DFT (LDA) predicts that hexagonal lead telluride (P6_3/mmc, hexagonal) has a mean atomic volume of 33.5 A^3/atom. As measured, PbTe (Fm-3m) has a volume of 33.36 Å³/atom (120 K, diffraction).
DFT-r2SCAN gives ZrPdAuTl (F-43m) a mean atomic volume of 19.1 A^3/atom.
r2SCAN+rVV10 predicts that triclinic C10H8Cl2F2N2Pt (P-1, triclinic) (at 0.5 GPa) has a mean atomic volume of 11.0 A^3/atom. Experiment gives C10H8Cl2F2N2Pt (P-1) at ambient pressure a volume of 11.95 Å³/atom (150 K, diffraction).
PET-MAD-S 1.6 (machine-learned potential) gives triclinic Fr3CuAg2Bi2 (P-1, triclinic) (P-1 ordering, 67% unlike pairs) a mean atomic volume of 39.1 A^3/atom.
WC predicts that orthorhombic Re3MoO12 (Pmmm, orthorhombic) has a mean atomic volume of 13.4 A^3/atom.
DFT-r2SCAN gives monoclinic Sc2CuC2 (C2/m, monoclinic) (ε_[001] = -1%, uniaxial) a mean atomic volume of 13.7 A^3/atom.
DFT-r2SCAN gives Sn2Si5C6Ge (R3m) (at 7.5 GPa) a mean atomic volume of 12.6 A^3/atom.
r2SCAN+SOC predicts that ScHf2N3 (P-3m1) has a mean atomic volume of 11.5 A^3/atom.
PET-MAD-S 1.6 (machine-learned potential) gives cubic platinum (Fm-3m, cubic) (ε_[001] = -2.4%, uniaxial) a mean atomic volume of 15.4 A^3/atom. As measured, unstrained Pt (Fm-3m) has a volume of 15.08 Å³/atom (diffraction).
DFT-HSE06 gives ScNi3Ga2 (P63/mmc) (-2% uniaxial strain along [0001]) a mean atomic volume of 13.3 A^3/atom.
DFT-r2SCAN gives monoclinic Ga2AlN3 (Cm, monoclinic) (Cm ordering, 39% unlike pairs) a mean atomic volume of 11.1 A^3/atom.
DFT-PBEsol predicts that CuGeO3 (R3c) has a mean atomic volume of 9.6 A^3/atom. In experiments on CuGeO3 (Pmma), the volume is 11.95 Å³/atom (diffraction).
DFT-r2SCAN predicts that tetragonal Ag2FeCuP2O8 (P-4, tetragonal) (ε_[001] = -1.5%, uniaxial) has a mean atomic volume of 13.2 A^3/atom.
DFT-PBEsol predicts that delafossite copper indium oxide has a mean atomic volume of 13.7 A^3/atom. When it is measured, the volume is 13.60 Å³/atom (diffraction).
MACE-MPA-0 (machine-learned potential) gives trigonal CsTlHg2Sb2 (P-3m1, trigonal) a mean atomic volume of 37.4 A^3/atom.
DFT-r2SCAN gives tetragonal copper sulfate (I-4, tetragonal) a mean atomic volume of 12.6 A^3/atom. As measured, CuSO4 (Pnma) has a volume of 11.27 Å³/atom (100 K, diffraction).
WC predicts that body-centered cubic silicon (Im-3m, cubic) has a mean atomic volume of 14.4 A^3/atom. Measurements on Si (Fd-3m) find a volume of 20.02 Å³/atom (298 K, diffraction).
BEEF-vdW gives monoclinic HfTiVSe6 (Cm, monoclinic) (ε_[010] = -1.5%, uniaxial) a mean atomic volume of 24.5 A^3/atom.
DFT-HSE06 predicts that FeSi2 (Cmce) (-3% biaxial strain in the (100) plane) has a mean atomic volume of 11.5 A^3/atom. Experimentally, unstrained FeSi2 (Cmce) has a volume of 12.54 Å³/atom (diffraction).
rev-vdW-DF2 gives monoclinic selenium (C2/c, monoclinic) a mean atomic volume of 28.5 A^3/atom. When Se (P21/c) is measured, the volume is 30.28 Å³/atom (diffraction).
PET-OMat-S (machine-learned potential) predicts that orthorhombic perovskite magnesium titanate has a mean atomic volume of 10.1 A^3/atom. When MgTiO3 (R-3) is measured, the volume is 10.26 Å³/atom (diffraction).
MACE-MPA-0 (machine-learned potential) gives orthorhombic ordered In0.5Al0.5Bi (Pmn2_1, orthorhombic) a mean atomic volume of 36.1 A^3/atom.
SG4 predicts that trigonal CaSnTeO6 (P312, trigonal) (ε_[1-100] = +3%, uniaxial) has a mean atomic volume of 13.7 A^3/atom.
PET-OMat-S (machine-learned potential) gives hexagonal Hf3Zr3PtSb2 (P-62m, hexagonal) a mean atomic volume of 21.8 A^3/atom.
PET-OMAD-S (machine-learned potential) gives Ga2Al2B3As7 (R3m) a mean atomic volume of 18.7 A^3/atom.
MACE-MPA-0 (machine-learned potential) predicts that tetragonal V2Cu3 (I4/mmm, tetragonal) has a mean atomic volume of 12.6 A^3/atom.
DFT-PBEsol predicts that tetragonal PdIn2Br4Cl2 (I4/mmm, tetragonal) has a mean atomic volume of 26.6 A^3/atom.
MS-B86bl gives Ti2Co3Ir (R-3m) a mean atomic volume of 12.8 A^3/atom.
DFT-HSE06 predicts that tetragonal Au4MnTe4 (I-42m, tetragonal) has a mean atomic volume of 27.7 A^3/atom.
PET-OMat-S+D3(BJ) (machine-learned potential) gives monoclinic C2H7NS (Cc, monoclinic) (at 4.5 GPa) a mean atomic volume of 7.7 A^3/atom. When C2H7NS (Cc) at ambient pressure is measured, the volume is 9.54 Å³/atom (193 K, diffraction).
DFT-PBEsol gives IrPd (I41/amd) a mean atomic volume of 14.2 A^3/atom.
DFT-PBEsol gives CdMnSSe (Pmm2) (spins alternating (110) planes) a mean atomic volume of 23.6 A^3/atom.